Simulation summary

Al8 Cu4 Lu1 (I4/mmm), under biaxial strain of +0.5% in the (001) plane by DFT-PBE → atomic volume 15.3 Å3/atom
ordered Sc0.5In0.5N (R-3m), under biaxial strain of +0.5% in the (0001) plane by DFT-PBEsol → atomic volume 12.0 Å3/atom
cubic Na2MoO4, -1% [001] uniaxial strain by LAK → atomic volume 13.1 Å3/atom; vs experimental value: unstrained Na2MoO4 (Fd-3m): volume 13.50 Å³/atom (298 K, diffraction)
zinc blende FeN by DFT (LDA) → atomic volume 9.0 Å3/atom; vs experimental value: volume 9.99 Å³/atom (diffraction)
Au3 Co2 Fe2 (I4mm) by EAM (force field) (remark: doubtful: it relaxed to a cell whose proportions differ from the given one's by over 8%) → atomic volume 13.6 Å3/atom
C3 Ta1 V1 W1 (P3m1) by DFT-PBEsol → atomic volume 10.0 Å3/atom
Nb1 O4 Sc1 (P-4m2) by SevenNet-0+D3(BJ) (machine-learned potential) → atomic volume 10.5 Å3/atom
F9 Fe2 K3 Li1 (P4/mmm) by PBE+U → atomic volume 14.6 Å3/atom